Crystal  Space group  Case  measured  Method  Remark  Result
Hg2MgSTe2  Imm2, orthorhombic  -  -  MACE-MPA-0 (machine-learned potential)  -  lowest optical phonon at the zone centre (negative if imaginary) 17.41 cm⁻¹
Fe6CoPd5  P4/mmm, tetragonal  -  -  EAM (force field)  -  shear modulus (Hill average) 50.51 GPa; Young's modulus (Hill average) 137.7 GPa; elastic constant C11 214.9 GPa; elastic constant C12 146.1 GPa; elastic constant C13 154.5 GPa; elastic constant C33 180.5 GPa
BiSbTe3  P2/m  -  -  PBE+D3(BJ)  -  lattice constant a 7.488 Å; lattice constant b 4.307 Å; lattice constant c 10.47 Å; density 7.209 g/cm³; mean distance to the nearest neighbour 3.041 Å; β of the conventional cell 103.3 °
MnFeNi6  P4/mmm, tetragonal  -1.5% (110) biaxial strain  -  DFT-PBEsol  -  lattice constant a 3.489 Å; lattice constant c 13.82 Å; density 9.144 g/cm³; mean distance to the nearest neighbour 2.434 Å; shortest distance from Mn to its first shell of neighbours 2.435 Å; longest distance from Mn to its first shell of neighbours 2.498 Å
InAl2NP2  P3m1  -  -  PET-MAD-S 1.6+D3(BJ) (machine-learned potential)  -  shear modulus (Hill average) 39.04 GPa; Young's modulus (Hill average) 102.9 GPa; elastic constant C11 130.9 GPa; elastic constant C12 68.17 GPa; elastic constant C13 62.56 GPa; elastic constant C33 219.2 GPa
Ga3AlN4  Pm  Pm order with 33% unlike pairs  -  PBE+D3(BJ)  -  energy relative to the Pm order with 38% unlike pairs 0.380 meV/atom
CaCoMnO4  Pnma  -  -  DFT-r2SCAN  -  largest spin moment on one atom 3.590 μB
Na4GeO3  Cc, monoclinic  lattice fixed to that of Na4SnO3  -  DFT (LDA)  -  calculated band gap 1.78 eV
MoSSe  -  isolated sheet  -  PET-MAD-S 1.6 (machine-learned potential)  -  mean in-plane Young's modulus of the sheet 76.19 N/m
molybdenum phosphide  P63/mmc, hexagonal  +3% (0001) biaxial strain  unstrained MoP (P-6m2): highest zone-centre phonon 409 cm⁻¹ (single crystal, Raman at room temperature)  DFT-r2SCAN  without LO-TO splitting  highest zone-center phonon 437 cm-1
inverse perovskite Sc3AlN  -  -  -  DFT-PBEsol  -  formation energy -1.17 eV/atom
CrMoB8  C2/m, monoclinic  +2% (010) biaxial strain  -  PET-OMat-S (machine-learned potential)  -  volume 8.3 Å³/atom
WPtS2Se2  C2/m, monoclinic  -  -  r²SCAN+rVV10  -  volume 20.6 Å³/atom
HfSnO4  P21212, orthorhombic  -  -  DFT-PBEsol  -  formation energy -2.69 eV/atom
Zr2CO  R-3m, rhombohedral  -  -  SevenNet-l3i5 (machine-learned potential)  -  shear modulus (Hill average) 78.65 GPa; Young's modulus (Hill average) 208.6 GPa; elastic constant C11 334.9 GPa; elastic constant C12 168.0 GPa; elastic constant C13 136.3 GPa; elastic constant C33 265.9 GPa
disodium oxide  P63/mmc, hexagonal  -  Na2O (Fm-3m): volume 14.25 Å³/atom (diffraction)  SevenNet-0 (machine-learned potential)  -  volume 13.3 Å³/atom